Simulation summary

| Crystal | Symmetry | Case | Theory | Remark | Volume per atom [A^3/atom] | experiment |
|---|---|---|---|---|---|---|
| Ga2Al4O9 | P-3c1 | - | DFT-r2SCAN | - | 8.9 | - |
| Ni1.5Ag1.5Pt | Pm-3m | randomly mixed alloy | DFT-r2SCAN | - | 14.4 | - |
| HgZnSe (Hg content 74.3%) | F-43m | randomly mixed alloy | r2SCAN+rVV10 | - | 27.1 | - |
| Sr0.238Ba0.762TiO3 | Pm-3m | randomly mixed alloy | DFT-r2SCAN | The cell didn't keep the structure that is given, since the atoms of one kind of site moved 0.12 Å together, so its values are those of a distorted form | 12.8 | - |
| MgV2O5 | Cmcm | - | r2SCAN+U | - | 12.6 | - |
| Zn0.125Cu0.875WO4 | P2/c | randomly mixed alloy | DFT-r2SCAN | The cell didn't keep the structure that is given, since it was strained by 7%, so its values are those of a distorted form | 11.1 | - |
| Ir0.25Ti0.75O2 | P42/mnm | randomly mixed alloy | DFT-r2SCAN | Its Ir was calculated without spin, though such an ion may have a moment. In our three tests the state with spin was the lower, so these values may be a wrong state's | 10.5 | - |
| IrWTe4 | Cm | - | r2SCAN+rVV10 | - | 26.5 | - |
| Zn0.933Ca0.067Se | F-43m | randomly mixed alloy | DFT-r2SCAN | - | 23.4 | - |
| Cu3PO4 | P-3m1 | - | DFT-r2SCAN | - | 11.4 | - |
| kotoite-type Ni3(BO3)2 | - | - | r2SCAN+U | - | 9.1 | volume 9.07 Å³/atom (diffraction) |
| MnPt0.25Rh0.75 | Pm-3m | random alloy | DFT-r2SCAN | - | 14.2 | - |
| LuAg3Au | I4/m | random alloy | DFT-r2SCAN | - | 18.6 | - |
| YTe2S | Cmcm | - | r2SCAN+rVV10 | - | 26.7 | - |
| W0.738Mo0.262S2 | P63/mmc | randomly mixed alloy | r2SCAN+rVV10 | - | 18.1 | - |
| InGaSe (In content 25%) | P-6m2 | randomly mixed alloy | r2SCAN+rVV10 | - | 25.8 | - |